{"formula": "SnMoTe4", "sg": "P2/m", "xc": "DFT-r2SCAN", "energy of formation [eV/atom]": -0.10}
{"formula": "In5P3As2", "sg": "No. 8", "case": "under uniaxial strain of -1.5% in the [001] direction", "xc": "GFN1-xTB (tight binding)", "energy relative to the unstrained cell [meV/atom]": 1.321, "uniaxial stress, positive in tension [GPa]": -1.043}
{"formula": "SnSiO4", "sg": "No. 65", "case": "under uniaxial strain of -1.6% in the [100] direction", "xc": "DFT-r2SCAN", "volume [Å³/atom]": 9.8}
{"formula": "VNiI2F", "sg": "No. 12", "xc": "DFT-r2SCAN", "largest spin moment on one atom [μB]": 2.088}
{"formula": "Sc2GaAlO6", "sg": "Cm", "case": "+2.4% biaxial strain in the (100) plane", "xc": "DFT-PBEsol", "energy relative to the unstrained cell [meV/atom]": 7.064, "mean in-plane stress, positive in tension [GPa]": 4.392}
{"formula": "MgGeN2", "sg": "No. 160", "case": "under biaxial strain of +0.75% in the (0001) plane", "xc": "DFT-PBEsol", "lattice constant a [Å]": 3.224, "lattice constant c [Å]": 16.15, "density [g/cm³]": 4.281, "mean distance to the nearest neighbour [Å]": 1.882, "shortest distance from Mg to its first shell of neighbours [Å]": 2.000, "longest distance from Mg to its first shell of neighbours [Å]": 2.143, "expt.": "unstrained MgGeN2 (Pna21): density 4.41 g/cm³ (X-ray density, X-ray powder diffraction)"}
{"formula": "BaBi2Ni2O7", "sg": "No. 155", "xc": "DFT-r2SCAN", "net moment [μB/atom]": 0.00}
{"formula": "Ta2NbN3", "sg": "P-62m", "xc": "PET-OMAD-S (machine-learned potential)", "remark": "without LO-TO splitting", "top optical phonon [cm-1]": 719}
{"formula": "Bi6TeSe5", "sg": "No. 156", "xc": "GFN1-xTB (tight binding)", "shear modulus (Hill average) [GPa]": 19.12, "Young's modulus (Hill average) [GPa]": 51.80, "elastic constant C11 [GPa]": 91.38, "elastic constant C12 [GPa]": 46.76, "elastic constant C13 [GPa]": 49.13, "elastic constant C33 [GPa]": 67.72}
{"formula": "MnPS3", "case": "freestanding sheet, in the unit cell of MnPSe3", "xc": "DFT-PBEsol", "mean distance to the nearest neighbour [Å]": 2.173, "height between the outermost atoms [Å]": 3.125, "mean distance from the S site to its first shell of neighbours [Å]": 2.059}
{"formula": "CeO2", "sg": "No. 136", "xc": "DFT-PBE", "static permittivity": 27.4, "expt.": "CeO2 (cubic, Fm-3m): static permittivity 26"}
{"formula": "Sr2AlBiO6", "sg": "No. 225", "xc": "DFT-PBEsol", "remark": "doubtful: the gap is so narrow that the bands may be inverted", "mean electron mass [m_e]": 0.17}
{"formula": "BaAl2SnO6", "sg": "No. 123", "xc": "MACE-MPA-0 (machine-learned potential)", "remark": "without LO-TO splitting", "top optical phonon [cm-1]": 742}
{"formula": "Ni7Ge2Si2", "sg": "No. 156", "xc": "PET-OMat-S (machine-learned potential)", "elastic constant C44 [GPa]": 22.84, "Poisson's ratio (Hill average)": 0.391, "longitudinal speed of sound in a polycrystal [km/s]": 5.466, "transverse speed of sound in a polycrystal [km/s]": 2.315, "elastic Debye temperature [K]": 340.2}
{"formula": "Cd4GeS6", "sg": "No. 9", "xc": "DFT-PBE", "volume [Å³/atom]": 24.8, "expt.": "volume 23.06 Å³/atom (293 K, diffraction)"}
{"formula": "half-Heusler PdMnSb", "sg": "F-43m", "xc": "DFT-PBE", "density [g/cm³]": 7.823, "mean distance to the nearest neighbour [Å]": 2.692, "lattice constant a [Å]": 6.218, "mean distance from the Pd site to its 8 nearest neighbours [Å]": 2.692, "expt.": "a = 6.26 Å (half-Heusler)"}
{"formula": "TiBiLa2O6", "sg": "No. 146", "xc": "DFT-PBE", "remark": "doubtful", "hole mass (harmonic mean over directions) [m_e]": 3.094}
{"formula": "Ga5AlAs6", "sg": "No. 8", "case": "under biaxial strain of +1% in the (001) plane, other dimensions fixed", "xc": "HSE06@PBE", "calculated smallest direct gap [eV]": 1.145}
{"formula": "Se", "sg": "Pm-3m", "xc": "DFT-PBEsol", "volume [Å³/atom]": 21.6, "expt.": "Se (P21/c): volume 30.13 Å³/atom (diffraction)"}
{"formula": "CdSnO3", "sg": "No. 12", "xc": "DFT-r2SCAN", "volume [Å³/atom]": 13.7}
{"formula": "TaTiIr2", "sg": "P4/mmm", "xc": "optB88-vdW", "remark": "doubtful", "mean Fermi velocity [10⁵ m/s]": 3.966}
{"formula": "MnB2", "sg": "P6/mmm", "xc": "MACE-MPA-0 (machine-learned potential)", "remark": "not the ground state", "lowest optical phonon at the zone centre (negative if imaginary) [cm⁻¹]": 384.0}
{"formula": "Ba2ZrNbO6", "sg": "No. 123", "case": "under uniaxial strain of -1.5% in the [001] direction", "xc": "PET-MAD-S 1.6 (machine-learned potential)", "volume [Å³/atom]": 14.2}
{"formula": "rock-salt SrO", "sg": "No. 225", "case": "under uniaxial strain of +1% in the [001] direction", "xc": "SCAN", "volume [Å³/atom]": 17.3, "expt.": "unstrained SrO (Fm-3m): volume 17.01 Å³/atom (diffraction)"}